Computed values

compound	space group	theory	result	lab value
Y2Te2Se	P-3m1	Boltzmann equation in r2SCAN+rVV10	Wigner coherence term as a fraction of the total lattice thermal conductivity at 300 K (r2SCAN, Boltzmann transport) 2.00 %; lattice thermal conductivity anisotropy ratio κ_max/κ_min at 300 K (BTE, r2SCAN) 5.28; minimum over directions of the lattice thermal conductivity κl at 300 K from r2SCAN Boltzmann transport 0.69 W/(m K); average phonon broadening relative to mode frequency at 300 K from the BTE with the r2SCAN functional 1.80 %; average lattice thermal conductivity at 300 K (r2SCAN+rVV10) 2.67 W/(m K)	-
ZnSrPF	P4/nmm	Boltzmann equation in r2SCAN	Wigner coherence term as a fraction of the total lattice thermal conductivity at 300 K (r2SCAN, Boltzmann transport) 3.00 %; lattice thermal conductivity anisotropy ratio κ_max/κ_min at 300 K (BTE, r2SCAN) 1.50; minimum over directions of the lattice thermal conductivity κl at 300 K from r2SCAN Boltzmann transport 4.48 W/(m K); average phonon broadening relative to mode frequency at 300 K from the BTE with the r2SCAN functional 2.10 %; Tr(κL)/3 at 300 K from DFT (r2SCAN) and the Boltzmann transport equation 5.99 W/(m K)	-
Sr3CoC3N3	P63/m	Boltzmann equation in r2SCAN	Wigner coherence term as a fraction of the total lattice thermal conductivity at 300 K (r2SCAN, Boltzmann transport) 12.24 %; lattice thermal conductivity anisotropy ratio κ_max/κ_min at 300 K (BTE, r2SCAN) 1.80; minimum over directions of the lattice thermal conductivity κl at 300 K from r2SCAN Boltzmann transport 1.81 W/(m K); average phonon broadening relative to mode frequency at 300 K from the BTE with the r2SCAN functional 3.55 %; Tr(κL)/3 at 300 K from DFT (r2SCAN) and the Boltzmann transport equation 2.30 W/(m K)	-
cubic pyrochlore Y2Ge2O7	-	Boltzmann equation in r2SCAN	Wigner coherence term as a fraction of the total lattice thermal conductivity at 300 K (r2SCAN, Boltzmann transport) 8.00 %; lattice thermal conductivity anisotropy ratio κ_max/κ_min at 300 K (BTE, r2SCAN) 1.00; minimum over directions of the lattice thermal conductivity κl at 300 K from r2SCAN Boltzmann transport 7.83 W/(m K); average phonon broadening relative to mode frequency at 300 K from the BTE with the r2SCAN functional 2.30 %; mean phonon thermal conductivity at 300 K calculated with the r2SCAN functional 7.83 W/(m K)	-
CaTi(BO3)2	R-3	Boltzmann equation in r2SCAN	Wigner coherence term as a fraction of the total lattice thermal conductivity at 300 K (r2SCAN, Boltzmann transport) 4.18 %; lattice thermal conductivity anisotropy ratio κ_max/κ_min at 300 K (BTE, r2SCAN) 1.68; minimum over directions of the lattice thermal conductivity κl at 300 K from r2SCAN Boltzmann transport 6.15 W/(m K); average phonon broadening relative to mode frequency at 300 K from the BTE with the r2SCAN functional 1.49 %; mean phonon thermal conductivity at 300 K calculated with the r2SCAN functional 8.94 W/(m K)	-
SnCdCu2Te2Se2	Fmm2	Boltzmann equation in r2SCAN	Wigner coherence term as a fraction of the total lattice thermal conductivity at 300 K (r2SCAN, Boltzmann transport) 2.26 %; average phonon broadening relative to mode frequency at 300 K from the BTE with the r2SCAN functional 3.14 %	-
ordered HgSn0.5Si0.5P2	I-4	Boltzmann equation in r2SCAN	Wigner coherence term as a fraction of the total lattice thermal conductivity at 300 K (r2SCAN, Boltzmann transport) 2.84 %; lattice thermal conductivity anisotropy ratio κ_max/κ_min at 300 K (BTE, r2SCAN) 1.22; minimum over directions of the lattice thermal conductivity κl at 300 K from r2SCAN Boltzmann transport 1.74 W/(m K); average phonon broadening relative to mode frequency at 300 K from the BTE with the r2SCAN functional 1.41 %; mean phonon thermal conductivity at 300 K calculated with the r2SCAN functional 2 W/(m K)	-
Ag2CdGeTe4	I-4	Boltzmann equation in r2SCAN	Wigner coherence term as a fraction of the total lattice thermal conductivity at 300 K (r2SCAN, Boltzmann transport) 8.02 %; lattice thermal conductivity anisotropy ratio κ_max/κ_min at 300 K (BTE, r2SCAN) 1.02; minimum over directions of the lattice thermal conductivity κl at 300 K from r2SCAN Boltzmann transport 1.09 W/(m K); average phonon broadening relative to mode frequency at 300 K from the BTE with the r2SCAN functional 5.00 %; Tr(κL)/3 at 300 K from DFT (r2SCAN) and the Boltzmann transport equation 1.10 W/(m K); r²SCAN κl,avg at T = 300 K and grain size d = 20 nm 0.447 W/(m K)	-
monoclinic Dy2O3	-	Boltzmann equation in r2SCAN	Wigner coherence term as a fraction of the total lattice thermal conductivity at 300 K (r2SCAN, Boltzmann transport) 12.00 %; lattice thermal conductivity anisotropy ratio κ_max/κ_min at 300 K (BTE, r2SCAN) 1.33; minimum over directions of the lattice thermal conductivity κl at 300 K from r2SCAN Boltzmann transport 3.43 W/(m K); mean relative phonon linewidth at 300 K (r2SCAN) 3.9 %; Tr(κL)/3 at 300 K from DFT (r2SCAN) and the Boltzmann transport equation 3.90 W/(m K)	-
zinc-blende CdTe	-	Boltzmann equation in r2SCAN+rVV10	Wigner coherence term as a fraction of the total lattice thermal conductivity at 300 K (r2SCAN, Boltzmann transport) 2.00 %; lattice thermal conductivity anisotropy ratio κ_max/κ_min at 300 K (BTE, r2SCAN) 1.00; minimum over directions of the lattice thermal conductivity κl at 300 K from r2SCAN Boltzmann transport 5.41 W/(m K); average phonon broadening relative to mode frequency at 300 K from the BTE with the r2SCAN functional 2.70 %; average lattice thermal conductivity at 300 K (r2SCAN+rVV10) 5.41 W/(m K)	thermal conductivity 7.5 W/(m K) (300 K)
Ga2CaP2	P63/mmc	Boltzmann equation in r2SCAN+rVV10	Wigner coherence term as a fraction of the total lattice thermal conductivity at 300 K (r2SCAN, Boltzmann transport) 2.05 %; lattice thermal conductivity anisotropy ratio κ_max/κ_min at 300 K (BTE, r2SCAN) 1.38; minimum over directions of the lattice thermal conductivity κl at 300 K from r2SCAN Boltzmann transport 8.33 W/(m K); average phonon broadening relative to mode frequency at 300 K from the BTE with the r2SCAN functional 0.84 %; average lattice thermal conductivity at 300 K (r2SCAN+rVV10) 10.44 W/(m K)	-
MgGe2O5	Cmcm	Boltzmann equation in r2SCAN	Wigner coherence term as a fraction of the total lattice thermal conductivity at 300 K (r2SCAN, Boltzmann transport) 9.97 %; lattice thermal conductivity anisotropy ratio κ_max/κ_min at 300 K (BTE, r2SCAN) 1.13; minimum over directions of the lattice thermal conductivity κl at 300 K from r2SCAN Boltzmann transport 6.21 W/(m K); average phonon broadening relative to mode frequency at 300 K from the BTE with the r2SCAN functional 3.89 %; Tr(κL)/3 at 300 K from DFT (r2SCAN) and the Boltzmann transport equation 6.70 W/(m K); r²SCAN κl,avg at T = 300 K and grain size d = 20 nm 3.03 W/(m K)	-
Ta2Se9	P-1	Boltzmann equation in r2SCAN+rVV10	Wigner coherence term as a fraction of the total lattice thermal conductivity at 300 K (r2SCAN, Boltzmann transport) 8.44 %; lattice thermal conductivity anisotropy ratio κ_max/κ_min at 300 K (BTE, r2SCAN) 6.58; minimum over directions of the lattice thermal conductivity κl at 300 K from r2SCAN Boltzmann transport 0.55 W/(m K); average phonon broadening relative to mode frequency at 300 K from the BTE with the r2SCAN functional 2.27 %; Tr(κL)/3 at 300 K from DFT (r2SCAN) and the Boltzmann transport equation 1.63 W/(m K)	-
BaTa2O11P2	R-3c	Boltzmann equation in r2SCAN	Wigner coherence term as a fraction of the total lattice thermal conductivity at 300 K (r2SCAN, Boltzmann transport) 21.39 %; lattice thermal conductivity anisotropy κ_max/κ_min at 300 K (r2SCAN) 1.59; κ_lat along the lowest-conductivity axis (T = 300 K, r²SCAN) 1.29 W/(m K); mean relative phonon linewidth at 300 K (r2SCAN) 3.1 %; Tr(κL)/3 at 300 K from DFT (r2SCAN) and the Boltzmann transport equation 1.80 W/(m K)	-
β-GaS	P63/mmc	Boltzmann equation in r2SCAN+rVV10	Wigner coherence term as a fraction of the total lattice thermal conductivity at 300 K (r2SCAN, Boltzmann transport) 0.16 %; lattice thermal conductivity anisotropy ratio κ_max/κ_min at 300 K (BTE, r2SCAN) 13.24; minimum over directions of the lattice thermal conductivity κl at 300 K from r2SCAN Boltzmann transport 3.06 W/(m K); average phonon broadening relative to mode frequency at 300 K from the BTE with the r2SCAN functional 0.47 %; Tr(κL)/3 at 300 K from DFT (r2SCAN) and the Boltzmann transport equation 27.99 W/(m K)	thermal conductivity 10 W/(m K) (single crystal, in the basal plane, 295 K, steady-state heat flow)
ilmenite-type TiZnO3	-	Boltzmann equation in r2SCAN	Wigner coherence term as a fraction of the total lattice thermal conductivity at 300 K (r2SCAN, Boltzmann transport) 9.24 %; lattice thermal conductivity anisotropy ratio κ_max/κ_min at 300 K (BTE, r2SCAN) 1.23; minimum over directions of the lattice thermal conductivity κl at 300 K from r2SCAN Boltzmann transport 5.23 W/(m K); average phonon broadening relative to mode frequency at 300 K from the BTE with the r2SCAN functional 3.19 %; Tr(κL)/3 at 300 K from DFT (r2SCAN) and the Boltzmann transport equation 6.04 W/(m K)	-